{"formula": "BaAuInAs2", "sg": "P3m1", "case": "+3% uniaxial strain along [0001], other dimensions held", "xc": "DFT-PBEsol", "remark": "without LO-TO splitting", "highest-frequency Γ mode without LO–TO splitting [1/cm]": 189}
{"formula": "wurtzite SiGe", "sg": "P63mc", "case": "+2.4% uniaxial strain along [11-20], other dimensions held", "xc": "PET-OMAD-S (machine-learned potential)", "remark": "without LO-TO splitting", "highest-frequency Γ mode without LO–TO splitting [1/cm]": 390, "lab value": "Si0.5Ge0.5 (diamond-type random alloy, Fd-3m): highest zone-centre phonon = 490 cm⁻¹ (film, 300 K, Raman scattering)"}
{"formula": "AuCuGa4", "sg": "Pmn21", "xc": "PET-OMat-S (machine-learned potential)", "remark": "without LO-TO splitting", "highest-frequency Γ mode without LO–TO splitting [1/cm]": 193}
{"formula": "2H-carborundum", "sg": "#186", "case": "+1.5% (0001) biaxial strain", "xc": "PBE+D3(BJ)", "remark": "without LO-TO splitting", "highest-frequency Γ mode without LO–TO splitting [1/cm]": 830, "lab value": "unstrained SiC (3C (zinc blende), F-43m): highest zone-centre phonon = 797.5 cm⁻¹ (292 K, FTIR reflectance)"}
{"formula": "CsAuBr3", "sg": "#139", "case": "in the CsAuI3 lattice", "xc": "DFT-PBE", "remark": "without LO-TO splitting", "highest-frequency Γ mode without LO–TO splitting [1/cm]": 233}
{"formula": "GaAlS3", "sg": "R-3", "xc": "MACE-MPA-0 (machine-learned potential)", "remark": "without LO-TO splitting", "highest-frequency Γ mode without LO–TO splitting [1/cm]": 353}
{"formula": "Pb2In2O5", "sg": "#46", "xc": "SevenNet-l3i5 (machine-learned potential)", "remark": "without LO-TO splitting", "highest-frequency Γ mode without LO–TO splitting [1/cm]": 600}
{"formula": "Al4P2AsSb", "sg": "#25", "case": "+3% strain applied along the [001] axis", "xc": "GFN1-xTB (tight binding)", "remark": "without LO-TO splitting", "highest-frequency Γ mode without LO–TO splitting [1/cm]": 403}
{"formula": "tetragonal CsO2", "sg": "I4/mmm", "case": "at 4 GPa", "xc": "DFT (LDA)", "remark": "without LO-TO splitting", "highest-frequency Γ mode without LO–TO splitting [1/cm]": 1217, "lab value": "CsO2 (I4/mmm) at ambient pressure: highest zone-centre phonon = 1137 cm⁻¹ (300 K, Raman)"}
{"formula": "fluorite-type cobalt disilicide", "sg": "#225", "case": "+2% (001) biaxial strain", "xc": "DFT (LDA)", "remark": "without LO-TO splitting", "highest-frequency Γ mode without LO–TO splitting [1/cm]": 366}
{"formula": "InAl2N3", "sg": "#71", "case": "in the GaAl2N3 lattice", "xc": "PET-MAD-S 1.6 (machine-learned potential)", "remark": "without LO-TO splitting", "highest-frequency Γ mode without LO–TO splitting [1/cm]": 855}
{"formula": "SnSi3C4", "sg": "#215", "case": "+1% biaxial strain in (111), no Poisson relaxation", "xc": "DFT-PBEsol", "remark": "without LO-TO splitting", "highest-frequency Γ mode without LO–TO splitting [1/cm]": 766}
{"formula": "yttrium monoaluminate", "sg": "#140", "xc": "DFT-PBEsol", "remark": "without LO-TO splitting", "highest-frequency Γ mode without LO–TO splitting [1/cm]": 790}
{"formula": "Sr3GaPO7", "sg": "#186", "xc": "MACE-MPA-0 (machine-learned potential)", "remark": "without LO-TO splitting", "highest-frequency Γ mode without LO–TO splitting [1/cm]": 1129}
{"formula": "Sr2Zr2Bi3Cl3", "sg": "#38", "xc": "PET-OMat-S (machine-learned potential)", "remark": "without LO-TO splitting", "highest-frequency Γ mode without LO–TO splitting [1/cm]": 253}
{"formula": "Ge7C", "sg": "#38", "xc": "PET-MAD-S 1.6 (machine-learned potential)", "remark": "without LO-TO splitting", "highest-frequency Γ mode without LO–TO splitting [1/cm]": 547}
{"formula": "Mo2SSe3", "case": "freestanding sheet, +4% uniaxial strain along the shortest lattice vector", "xc": "GFN1-xTB (tight binding)", "remark": "without LO-TO splitting", "highest-frequency Γ mode without LO–TO splitting [1/cm]": 349}
{"formula": "Ta2CGe", "sg": "#166", "xc": "PET-MAD-S 1.6 (machine-learned potential)", "remark": "without LO-TO splitting", "highest-frequency Γ mode without LO–TO splitting [1/cm]": 629}
{"formula": "GeSi5N8", "sg": "R-3m", "xc": "DFT-PBEsol", "remark": "without LO-TO splitting", "highest-frequency Γ mode without LO–TO splitting [1/cm]": 928}
{"formula": "Th3Ge2", "sg": "#127", "case": "-2.25% biaxial strain in (001), no Poisson relaxation", "xc": "DFT-PBEsol", "remark": "without LO-TO splitting", "highest-frequency Γ mode without LO–TO splitting [1/cm]": 220}
{"formula": "Al2AsSb", "sg": "#160", "case": "applied [1-100]–[0001] shear of +2.25%", "xc": "DFT-PBE", "remark": "without LO-TO splitting", "highest-frequency Γ mode without LO–TO splitting [1/cm]": 346}
{"formula": "ScLuO3", "sg": "#156", "case": "at 10 gigapascals", "xc": "SevenNet-0 (machine-learned potential)", "remark": "without LO-TO splitting", "highest-frequency Γ mode without LO–TO splitting [1/cm]": 578}
{"formula": "Cs2GeI6", "sg": "#225", "xc": "DFT-PBEsol", "remark": "without LO-TO splitting", "highest-frequency Γ mode without LO–TO splitting [1/cm]": 163}
{"formula": "Zr3Ti3Hg2", "sg": "#155", "xc": "DFT (LDA)", "remark": "without LO-TO splitting", "highest-frequency Γ mode without LO–TO splitting [1/cm]": 293}